Computed values

| compound | symmetry | system | method | remark | result | experimental value |
|---|---|---|---|---|---|---|
| InKP | P$\bar{1}$ | - | BEEF-vdW | - | hole effective mass (harmonic mean over directions) 0.961 mₑ | - |
| ScSiZr | P4/nmm | point defect Vac$_{\mathrm{Zr}}$ (q = 0), cell size N$_{atoms}$ = 24 | HSE03 | - | DOS within ~0.4 eV of E$_F$ 0.653 states/eV per atom | - |
| rhombohedral BiFeO$_3$ | - | - | WC | - | maximum site-projected spin moment 3.475 μB | ordered moment = 4.11 μB (rhombohedrally distorted perovskite, single crystal, for Fe) |
| YZnPS | - | sheet | r²SCAN+D3(BJ)-ATM | - | theoretical max. energy gap near E$_F$ 1.470 eV; theoretical energy gap between occupied and unoccupied states 1.470 eV | - |
| BaCa2Mg2In2 | R-3m | (11-20) surface, 12.7 Å film | r²SCAN+D4 | - | DOS within ~0.2 eV of E$_F$ 0.717 states/eV per atom | - |
| Co$_6$IrNi$_5$ | Cmmm | point defect Ni$_{\mathrm{Co}}$ (q = 0) (next to 4 Co, 2 Ir and 6 Ni), cell size N$_{atoms}$ = 36 | HSE06 | doubtful: the cells may be in different spin or electronic states, so their differences needn't come from the stated change | DOS within ~0.4 eV of E$_F$ 0.328 states/eV per atom; spin polarization P close to the Fermi level -33.62 %; net spin magnetisation per cell 48.96 μB; maximum site-projected spin moment 2.238 μB | - |
| S$_2$SeY$_3$ | P$\bar{3}$m1 | point defect S$_{\mathrm{i}}$ (q = 0), 24-site supercell, all Δμ = 0 relative to the elemental phases | LDA | doubtful: it includes the strain energy of another functional's geometry | energy of formation 0.5 eV | - |
| Ca3Mg3In2Ga | P-62m | - | r2SCAN | - | E$_{form}$ -0.4 eV atom⁻¹ | - |
| Ca$_3$O$_6$Ru | R$\bar{3}$ | point defect Vac$_{\mathrm{O}}$ (q = 0) (site 1 of 2), cell size N$_{atoms}$ = 40 | HSE06 | - | theoretical max. energy gap near E$_F$ 0.919 eV; theoretical energy gap between occupied and unoccupied states 0.387 eV; net spin magnetisation per cell 10 μB; maximum site-projected spin moment 1.832 μB | - |
| FNbO$_4$Zr | P222$_1$ | point defect La$_{\mathrm{Zr}}$, 1-in-4 replacement | r²SCAN0 | doubtful: the result may have an error that comes from the set-up or the analysis | theoretical max. energy gap near E$_F$ 4.998 eV | - |
| Ge$_2$SbTi$_5$ | I4/mcm | point defect Vac$_{\mathrm{Ge}}$ (q = 0), 32-site supercell, all Δμ = 0 relative to the elemental phases | PET-OMAD-S (machine-learned potential) | - | energy of formation 3.4 eV | - |
| GeIn$_2$O$_6$Zn | R3 | point defect Mg$_{\mathrm{In}}$ (site 1 of 2), 1-in-8 replacement | HSE06 | - | net spin magnetisation per cell 1 μB | - |
| O$_2$Si | C2 | point defect C$_{\mathrm{Si}}$ (site 1 of 4), 12.5% C substitution | DD-PBE0 | - | theoretical max. energy gap near E$_F$ 11.21 eV; theoretical energy gap between occupied and unoccupied states 11.21 eV | undoped O2Si (phase not stated): band gap = 9.0 eV (indirect) |
| Al$_3$FeSi$_2$ | Pbcn | point defect Os$_{\mathrm{Fe}}$, 1-in-4 replacement | r2SCAN | - | DOS within ~0.4 eV of E$_F$ 0.241 states/eV per atom | - |
| Hf5SSe8Te | Cm | - | HSE06+D3 | - | V/N 26 A^3/atom | - |
| CoPSrZn | P4/nmm | point defect Vac$_{\mathrm{P}}$ (q = 0), cell size N$_{atoms}$ = 32 | PBEsol | doubtful | net spin magnetisation per cell 0.000 μB | - |